Calculated properties

Formula	Space group	System	Theory	Remark	Result	expt.
Li2ZrWO6	No. 146	Mo-on-W substitution (Mo_W), site fraction 1/4	GLLB-SC	-	computed largest eigenvalue gap in the neighborhood of the Fermi level 4.849 eV; computed occupied-unoccupied gap 4.849 eV	-
CdZnSSe	No. 25	Al-on-Cd substitution (Al_Cd), site fraction 1/8	PBE+rVV10L	-	computed largest eigenvalue gap in the neighborhood of the Fermi level 1.006 eV; computed occupied-unoccupied gap 0.000 eV	Cd0.5Zn0.5S0.5Se0.5 (wurtzite, P63mc): band gap = 2.45 eV (film, 300 K, optical transmission)
MgCdIn4O8	No. 216	H-on-O substitution (H_O) (next to 1 Cd and 3 In), 6.25% H substitution	DFT (PBEsol)	-	computed largest eigenvalue gap in the neighborhood of the Fermi level 1.919 eV; computed occupied-unoccupied gap 0.000 eV	-
Mo4SSe5Te2	No. 6	neutral antisite S on the Te sublattice (S_Te) (site 1 of 2), calculated in a cell of 24 atoms	HSE06@PBE	-	computed largest eigenvalue gap in the neighborhood of the Fermi level 1.038 eV; computed occupied-unoccupied gap 1.038 eV	-
InB2AlP4	Amm2	-	DFT (PBEsol)	-	computed largest eigenvalue gap in the neighborhood of the Fermi level 0.300 eV; computed occupied-unoccupied gap 0.300 eV	-
MgCdZn4O6	P3m1	-	DFT (PBE)	-	computed largest eigenvalue gap in the neighborhood of the Fermi level 0.506 eV; computed occupied-unoccupied gap 0.506 eV	-
HfZrGe2O8	No. 82	-	B3LYP	-	computed largest eigenvalue gap in the neighborhood of the Fermi level 5.970 eV; computed occupied-unoccupied gap 5.970 eV	-
boron phosphide	No. 119	(001) biaxial strain, ε∥ = +1.6%	HSE03	-	computed largest eigenvalue gap in the neighborhood of the Fermi level 1.475 eV; computed occupied-unoccupied gap 1.475 eV	unstrained BP (F-43m): band gap = 2.0 eV (300 K)
Ga3Al4P7	No. 160	Zn-on-Ga substitution (Zn_Ga) (site 3 of 3), site fraction 1/9	DFT-LDA	-	computed largest eigenvalue gap in the neighborhood of the Fermi level 1.154 eV; computed occupied-unoccupied gap 0.000 eV	-
Na3AlP2	No. 15	-	PBEsol0	-	computed largest eigenvalue gap in the neighborhood of the Fermi level 2.848 eV; computed occupied-unoccupied gap 2.848 eV	-
Pb3Sn2S5	No. 12	neutral native S interstitial (S_i), calculated in a cell of 30 atoms	AM05	-	computed largest eigenvalue gap in the neighborhood of the Fermi level 0.440 eV; computed occupied-unoccupied gap 0.440 eV	-
CdZnO2	No. 31	Fe-on-Zn substitution (Fe_Zn), site fraction 1/8	hybrid DFT (HSE06)	doubtful: the moment doesn't fit the electron count, so bands are partly filled on this k-mesh	computed largest eigenvalue gap in the neighborhood of the Fermi level 1.326 eV; computed occupied-unoccupied gap 0.000 eV; net magnetic moment of the simulation cell (spin only) 4.25 μB; highest spin moment of any atom 3.766 μB	-